Simulation summary

| compound | space group | case | method | remark | result | observed |
|---|---|---|---|---|---|---|
| RbAgSnBi2 | P3m1 | - | r2SCAN | - | formation energy per atom -0.08 eV atom⁻¹ | - |
| Co3Ag3Sb4 | P1, triclinic | - | r2SCAN+rVV10 | - | volume per atom 17.9 Å3/atom | - |
| YTiN2 | R-3m, rhombohedral | - | r2SCAN | - | volume per atom 11.7 Å3/atom | - |
| BaBiAs2 | C2/m | (111) surface | r2SCAN | - | E_surf 0.41 J/m2 | - |
| Au2Ti2O5 | P-1, triclinic | no spin | r2SCAN+U | - | formation energy per atom -2.16 eV atom⁻¹ | - |
| Au2AgGa | P63/mmc, hexagonal | - | r2SCAN | - | volume per atom 17.2 Å3/atom | - |
| KFe2Se3 | Cmcm, orthorhombic | - | r2SCAN+rVV10 | - | D_calc 4.29 g/cm3; signed distance to the hull of all other phases (positive above) -25 meV/atom; E_coh 3.90 eV atom⁻¹ | - |
| Pt4Si | P-421c, tetragonal | - | r2SCAN | - | magnetic moment 0.00 μB/atom | - |
| V2O5 | P21/c, monoclinic | (100)-oriented surface | r2SCAN | - | E_surf 0.39 J/m2 | - |
| CrB-type MnB | - | - | r2SCAN | - | volume per atom 8.3 Å3/atom | MnB (Pnma): volume = 8.58 Å³/atom (diffraction) |
| MgSi2Se5 | C2/m, monoclinic | - | PET-MAD, harmonic, on a structure that the potential relaxed and DFT didn't | - | lowest zone-center optical phonon frequency (MLIP, imaginary shown as negative) 48 1/cm; maximum phonon frequency at Γ from a machine-learned interatomic potential (no NAC) 483 1/cm; phonon ω_min over cell-doubling q (ML potential, < 0 if imaginary) 17 1/cm; largest imaginary phonon frequency from a machine-learning potential (given as negative, 0 if none) 0 1/cm; upper limit of the phonon spectrum predicted by an ML potential 503 1/cm; mean phonon frequency ⟨ω⟩ (MLIP) 205 1/cm | - |
| Ni4Pd | Cm | - | r2SCAN+rVV10 | - | D_calc 9.97 g/cm3; signed distance to the hull of all other phases (positive above) 36 meV/atom; E_coh 4.79 eV atom⁻¹; density of states at the Fermi level 1.16 per eV per atom | - |
| SiSe | C2, monoclinic | - | r2SCAN+rVV10 | - | volume per atom 23.7 Å3/atom | - |
| CaSO4 | I-4, tetragonal | - | r2SCAN | - | volume per atom 12.7 Å3/atom | CaSO4 (Cmcm): volume = 12.72 Å³/atom (diffraction) |
| PtGe2O6 | P42/mnm, tetragonal | no spin | r2SCAN | - | formation energy per atom -1.42 eV atom⁻¹ | - |
| La2CuNiO5 | C2/c, monoclinic | (110)-oriented surface | r2SCAN+U | may be polar | E_surf 1.23 J/m2 | - |
| Mg3Be7H20 | P21, monoclinic | - | r2SCANh | - | volume per atom 8.4 Å3/atom | - |
| Ti5As2 | Pnma | - | r2SCAN+rVV10 | the magnetic order is undecided | magnetic moment 0.14 μB/atom | - |
| SiP2N4S | P-1, triclinic | - | r2SCAN+rVV10 | - | formation energy per atom -0.64 eV atom⁻¹ | - |
| Ti4Mn4N | P4/mmm, tetragonal | - | r2SCAN | - | modulus of rigidity (G) 69 GPa; modulus of elasticity in tension 170 GPa | - |
| Ca4PbTe5 | I4/m, tetragonal | - | r2SCAN+rVV10 | - | formation energy per atom -1.63 eV atom⁻¹ | - |
| RuTeS | Pmn21 | - | r2SCAN+rVV10 | - | D_calc 7.58 g/cm3; signed distance to the hull of all other phases (positive above) 103 meV/atom; E_coh 4.56 eV atom⁻¹ | - |
| Co5Al2Te3 | P3m1 | - | r2SCAN+rVV10 | - | formation energy per atom -0.15 eV atom⁻¹ | - |
| CuFe2O2F4 | P42/mnm, tetragonal | - | r2SCAN+rVV10 | - | B_0 155 GPa | - |
| TiV8 | P-3m1, trigonal | - | PBEsol | - | formation energy per atom 0.03 eV atom⁻¹ | - |
| Li3In3Bi2 | R-3m | - | r2SCAN | - | magnetic moment 0.00 μB/atom | - |
| Y2Zr2O7 | P1, triclinic | - | the RPA on formation and cohesion (on r2SCAN's orbitals) | from hcp Zr | RPA formation energy -3.80 eV atom⁻¹ | Y2Zr2O7 (Fm-3m): formation enthalpy = -985.18 kcal/mol (298 K) |
| Ca2SnS4 | P-4, tetragonal | (001)-oriented surface | r2SCAN+rVV10 | - | E_surf 0.51 J/m2 | - |
| VSI | C2/m | (201) surface | r2SCAN+rVV10 | - | E_surf 0.25 J/m2 | - |
| LaCu5Si | Pnma, orthorhombic | - | r2SCAN | - | formation energy per atom -0.23 eV atom⁻¹ | - |
| Ba3ZnTiN4 | P-1, triclinic | no spin | r2SCAN | - | D_calc 5.21 g/cm3; E_coh 4.47 eV atom⁻¹ | - |
| TaCN3 | R32, rhombohedral | - | r2SCAN+rVV10 | - | D_calc 8.08 g/cm3; signed distance to the hull of all other phases (positive above) 289 meV/atom; E_coh 6.51 eV atom⁻¹ | - |